{"compound": "Mg5BeNiO8", "space_group": "Immm", "method": "GW (G₀W₀@HSE06)", "theoretical minimum direct band gap [eV]": 5.104}
{"compound": "Mn4CoIr7", "space_group": "C2", "system": "on the lattice of Ru4CoIr7", "method": "GGA-PBEsol", "remark": "doubtful", "magnetic moment [μB/atom]": 0.46}
{"compound": "MnPd5", "space_group": "Amm2", "system": "under uniaxial strain of -0.75% in the [100] direction", "method": "HSE", "remark": "doubtful: the result may have an error that comes from the set-up or the analysis", "largest atomic spin magnetic moment [μB]": 4.476}
{"compound": "LaPb", "space_group": "Pm-3m", "method": "BEEF-vdW", "E_form [eV per atom]": -0.49}
{"compound": "Rh5Pt", "space_group": "Cmmm", "method": "r²SCAN", "theoretical bandgap [eV]": 0.00}
{"compound": "La2SnCl2", "space_group": "R-3m", "method": "r²SCAN+D3(BJ)", "theoretical minimum direct band gap [eV]": 0.621}
{"compound": "HfZr2S6", "space_group": "P-31m", "method": "MACE-MPA-0+D3(BJ) (machine-learned potential)", "bulk modulus K [GPa]": 49}
{"compound": "Pt4NiCd", "space_group": "P4/mmm", "method": "GGA-PBEsol", "lowest q = 0 optical phonon frequency ν_opt (minus sign if imaginary) [cm-1]": 57.85}
{"compound": "B-ditantalum pentoxide", "system": "under uniaxial strain of -4.5% in the [100] direction", "method": "GW (G₀W₀@r²SCAN)", "theoretical bandgap [eV]": 5.01, "lab value": "unstrained Ta2O5 (phase not stated): band gap 4.2 eV (300 K)"}
{"compound": "Li2CdSTe", "space_group": "P3m1", "system": "+4.5% biaxial strain in the (0001) plane", "method": "r²SCAN", "theoretical minimum direct band gap [eV]": 2.115}
{"compound": "Rh3Ni3Ru2Al8", "space_group": "P4/mmm", "system": "biaxially strained by -0.5% in the (001) plane", "method": "r²SCAN+SOC", "electronic DOS in a window of about ±0.4 eV centered on the Fermi energy [states/eV per atom]": 0.327, "E_strain [meV per atom]": 0.647, "mean biaxial stress (tension positive) [GPa]": -1.734}
{"compound": "CsCdCO3F", "space_group": "P-6m2", "method": "PBEsol+D3(BJ)", "remark": "doubtful", "hole effective mass (harmonic mean over directions) [m₀]": 5.091}
{"compound": "Ag3CuIn4Te8", "space_group": "P-4", "method": "revTPSS", "remark": "doubtful: it includes the strain energy of another functional's geometry", "E_form [eV per atom]": -0.17}
{"compound": "4H-Ag", "space_group": "P63/mmc", "system": "-1% uniaxial strain along [11-20]", "method": "HSE", "electronic DOS in a window of about ±0.2 eV centered on the Fermi energy [states/eV per atom]": 0.239, "mean Fermi velocity ⟨v_F⟩ [10⁵ m/s]": 15.81}
{"compound": "Pb4CdS4Te", "space_group": "I4/m", "method": "SevenNet-l3i5 (machine-learned potential)", "E_form [eV per atom]": -0.49}
{"compound": "Zn6SSe2Te3", "space_group": "Aem2", "method": "r²SCAN+rVV10+SOC", "remark": "doubtful: it includes the strain energy of another functional's geometry", "E_form [eV per atom]": -0.66}
{"compound": "VTi2Si3C6", "space_group": "P3m1", "system": "+2% uniaxial strain along [11-20]", "method": "r²SCAN", "electronic DOS in a window of about ±0.4 eV centered on the Fermi energy [states/eV per atom]": 0.284, "E_strain [meV per atom]": 4.277, "uniaxial stress (tension positive) [GPa]": 5.971}
{"compound": "Ga3PAs2", "space_group": "I-4m2", "method": "PBEsol+D3", "cell volume per atom [Å3/atom]": 21.9}
{"compound": "beta-gallium mononitride", "method": "GFN1-xTB (tight binding)", "cell volume per atom [Å3/atom]": 12.9, "lab value": "GaN (P63mc): volume 11.52 Å³/atom (diffraction)"}
{"compound": "chalcopyrite zinc germanium diarsenide", "method": "HSE", "cell volume per atom [Å3/atom]": 22.7, "lab value": "volume 22.40 Å³/atom (diffraction)"}
{"compound": "Ba4Sn3Ge9", "space_group": "Cm", "system": "+1.6% uniaxial strain along [001], other dimensions held", "method": "PET-OMat-S (machine-learned potential)", "E_strain [meV per atom]": 1.383, "uniaxial stress (tension positive) [GPa]": 1.010}
{"compound": "COS", "space_group": "R3m", "system": "at 1 GPa", "method": "HSE06+D3", "theoretical minimum direct band gap [eV]": 6.201}
{"compound": "Co2Si3Ge", "space_group": "Pn-3m", "method": "r²SCAN+rVV10", "electronic DOS in a window of about ±0.4 eV centered on the Fermi energy [states/eV per atom]": 0.317}
{"compound": "CoSnO3", "space_group": "R-3", "system": "-3% uniaxial strain along [0001]", "method": "HSE", "magnetic moment [μB/atom]": 0.60}
{"compound": "spinel magnesium scandium sulfide", "method": "DFT-LDA", "theoretical bandgap [eV]": 1.37, "lab value": "band gap 3.0 eV (powder, 300 K, optical)"}
{"compound": "Y4LuP5", "space_group": "I4/m", "system": "biaxially strained by +3% in the (001) plane", "method": "HSE", "theoretical bandgap [eV]": 0.00}
{"compound": "MgScTa", "space_group": "I4mm", "method": "r²SCAN", "E_form [eV per atom]": 0.11}
{"compound": "Cd2SnCuSe4", "space_group": "Imm2", "method": "HSE", "theoretical bandgap [eV]": 0.00}
{"compound": "CaGe2S3", "space_group": "I4/mmm", "method": "PET-OMAD-S (machine-learned potential)", "remark": "without LO-TO splitting", "highest-frequency Γ mode without LO–TO splitting [cm-1]": 290}
{"compound": "C2Br3N", "space_group": "Cmc21", "system": "at 3 gigapascals", "method": "r²SCAN+D3(BJ)", "cell volume per atom [Å3/atom]": 19.8}
{"compound": "RhNi2Cu5", "space_group": "C2/m", "method": "SCAN", "electronic DOS in a window of about ±0.2 eV centered on the Fermi energy [states/eV per atom]": 1.026}
{"compound": "Sc2Pd6B", "space_group": "Fm-3m", "method": "vdW-DF2", "electronic DOS in a window of about ±0.2 eV centered on the Fermi energy [states/eV per atom]": 0.726}